Computed values

HfNb2N [P4/nmm, #129] was studied in DFT (PBEsol), where its formation energy from the elements equals -0.89 eV per atom.

ScInTeSe [Pm, #6] (periodic 2/2 multilayer) was studied in BEEF-vdW (remark: doubtful: it includes the strain energy of another functional's geometry), where its formation energy from the elements equals -1.00 eV per atom.

La4Au3Ga [Pmm2, #25] was studied in DFT (PBEsol), where its formation energy from the elements equals -0.71 eV per atom.

Pd4NiCu3 [P4/mmm, #123] was studied in r2SCAN meta-GGA, where its formation energy from the elements equals -0.09 eV per atom.

Within HSE06 hybrid DFT, BaMg2Co [Cmcm, #63] (remark: doubtful: it includes the strain energy of another functional's geometry) is found to have a formation energy from the elements of 0.06 eV per atom.

Fe3Al [Fm-3m] was studied in DFT (PBEsol), where its formation energy from the elements equals -0.19 eV per atom. Experiment gives it a formation enthalpy of -78 kJ/mol (assessed experimental data).

Within LAK, TaNbB3 [Amm2, #38] (periodic 1/1 multilayer) (remark: doubtful: it includes the strain energy of another functional's geometry) is found to have a formation energy from the elements of -0.78 eV per atom.

Within DFT (PBEsol), CsGeI3 [R3m, #160] is found to have a formation energy from the elements of -1.04 eV per atom.